DFT (LDA) run on Zr6CN (P-31c), phosphorus at the nitrogen position (PN), 1 in 4 (remark: doubtful: it includes the strain energy of another functional's geometry) finished: ΔE_sub = 2.33 eV
BEEF-vdW run on Zr3InCN (P-3m1), neutral nitrogen monovacancy (VN), 36-atom cell, from the pure elements (remark: doubtful: it includes the strain energy of another functional's geometry) finished: formation energy = 3.21 eV
AM05 run on Rb2TlBr3 (Immm), (100) surface, 9.5 Å film finished: EA = 1.15 eV
DFT-HSE06 run on ordered LaCuAl1.5Ga1.5 (C2) finished: volume per atom = 19.4 A^3/atom
DFT-r2SCAN run on Hf-Nb-Mo compound Hf2NbMo3 (R-3m), neutral niobium-on-molybdenum antisite (NbMo), 24-atom cell finished: density of states within about 0.4 eV of the Fermi energy = 0.752 states/eV per atom
HISS run on Ca-Ni compound Ca2Ni (Cmcm), (001)-oriented surface, 6.0 Å film finished: density of states within about 0.2 eV of the Fermi energy = 0.476 states/eV per atom
DFT-PBEsol run on SnGe5 (tin germanide) (Pmm2), antimony at the germanium position (SbGe) (site 4 of 7), 1 in 20 finished: ΔE_sub = 0.64 eV
HISS run on Ru3Co2Ni2 (Cm), (010) surface, 3.9 Å film finished: calculated bandgap energy = 0.00 eV
DFT-r2SCAN run on EuIn4 (C2/m), (110) surface, 8.8 Å film finished: work function = 3.62 eV
r²SCAN+D3(BJ)-ATM run on Ca4IrO6 (calcium iridium oxide) (R-3c), antimony at the iridium position (SbIr), 1 in 4 finished: calculated widest gap in the density of states around EF = 2.649 eV, calculated energy gap between occupied and unoccupied states = 0.000 eV
PET-OMAD-S (machine-learned potential) run on Ti-Ir-Zn compound Ti3Ir2Zn3 (P-62m), neutral native zinc interstitial (Zn_i), 24-atom cell, from the pure elements finished: formation energy = -0.17 eV
DFT (LDA) run on Ta2Se3 (P21/m), (110) surface, 5.9 Å film (remark: doubtful: the gap is so narrow that the bands may be crossed or inverted) finished: calculated Eg (direct) = 0.164 eV
TASK run on NaRaIrH6 (F-43m), neutral Ra vacancy, 36-atom cell finished: calculated widest gap in the density of states around EF = 3.973 eV, calculated energy gap between occupied and unoccupied states = 0.000 eV
DFT-PBEsol run on Nb-Co compound NbCo7 (Fm-3m), neutral cobalt monovacancy (VCo) (next to 12 Co), 32-atom cell finished: density of states within about 0.4 eV of the Fermi energy = 1.194 states/eV per atom, degree of spin polarisation around EF = -47.75 %, net spin magnetic moment per cell = 33.6 μ_B, largest atomic spin magnetic moment = 1.874 μ_B
MS-PBEl run on Sc-Pd-Pb compound Sc2Pd2Pb (P4/mbm) finished: density of states within about 0.4 eV of the Fermi energy = 0.518 states/eV per atom
DFT-r2SCAN run on double perovskite Ba2CdWO6 (Fm-3m), Ga substituting for Cd, 1 in 4 finished: ΔE_sub = 0.96 eV
v2-sregTM run on Sc2Co12P7 (scandium cobalt phosphide) (P-6), neutral cobalt-on-scandium antisite (CoSc) (12-fold site), 42-atom cell finished: net spin magnetic moment per cell = 11.9 μ_B, largest atomic spin magnetic moment = 1.633 μ_B
DFT-HSE06 run on Ti2VC3 (titanium vanadium carbide) (I4/mmm), (100)-oriented surface, 6.0 Å film finished: calculated bandgap energy = 0.00 eV
HISS run on ordered ZrIn0.5Al0.5 (P4/mmm) finished: density of states within about 0.2 eV of the Fermi energy = 0.511 states/eV per atom, Fermi velocity averaged over the Fermi surface = 5.167 10⁵ m/s
rev-vdW-DF2 run on chalcopyrite MgSiP2 (I-42d), Br substituting for P, 1 in 32 finished: calculated widest gap in the density of states around EF = 1.153 eV, calculated energy gap between occupied and unoccupied states = 0.101 eV [experimental value: undoped MgSiP2 (chalcopyrite, I-42d): band gap = 2.34 eV (UV-vis-NIR transmittance)]
DFT-r2SCAN run on Fr2NbBr6 (Fm-3m), (110) surface, 11.4 Å film finished: calculated bandgap energy = 0.00 eV
DFT-PBEsol run on ScPd7As2 (scandium palladium arsenide) (I4/mmm), (100)-oriented surface, 4.0 Å film finished: calculated bandgap energy = 0.00 eV
DFT-r2SCAN run on MgScAu2Si2 (magnesium scandium gold silicide) (P-6m2) finished: density of states within about 0.4 eV of the Fermi energy = 0.296 states/eV per atom
DFT-HSE06 run on Mg2AgInS4 (Cm), (010) surface, 8.1 Å film finished: calculated Eg (direct) = 2.601 eV
DFT-r2SCAN run on HfMoN2 (hafnium molybdenum nitride) (Pnma), (010)-oriented surface, 6.0 Å film finished: mean distance to the closest neighbouring atom = 2.046 Å, z_max − z_min of the slab's atomic positions = 4.526 Å, smallest interatomic separation = 2.001 Å
PBEsol+DMFT run on Mn-Fe-Ni compound MnFe2Ni (R-3m), (11-20)-oriented surface, 3.6 Å film finished: calculated bandgap energy = 0.00 eV
DFT-r2SCAN run on orthorhombic La2CoO4 (Cmce), S substituting for O (6-fold site), 1 in 16 (remark: doubtful) finished: density of states within about 0.4 eV of the Fermi energy = 0.133 states/eV per atom, degree of spin polarisation around EF = -49.62 %, net spin magnetic moment per cell = 9.193 μ_B
DFT-PBEsol run on Ru-Pt-Ni-Al compound RuPtNi2Al2 (P4mm) finished: c33 = 216.7 GPa, c44 = 147.4 GPa, Poisson's ratio (Voigt–Reuss–Hill average) = 0.341, longitudinal wave velocity of the polycrystalline aggregate = 5.495 km/s, transverse elastic wave velocity in the polycrystal = 2.700 km/s, Debye temperature derived from elastic moduli = 388.6 K
OFR2 run on Ta-Mn-Co compound TaMnCo2 (Fm-3m) finished: density of states within about 0.4 eV of the Fermi energy = 0.502 states/eV per atom, degree of spin polarisation around EF = 64.94 %, largest atomic spin magnetic moment = 3.484 μ_B
PET-OMat-S+D3(BJ) (machine-learned potential) run on ordered Al0.25In0.75Br3 (C2) finished: heat of formation = -1.19 eV atom⁻¹
SOGGA run on RuO2 (ruthenium oxide) (P4_2/mnm), phosphorus at the ruthenium position (PRu), 25% P finished: density of states within about 0.4 eV of the Fermi energy = 0.347 states/eV per atom
DFT-r2SCAN run on PdNi2Al3 (P4/mmm), (101) surface, 8.3 Å film finished: work function = 4.49 eV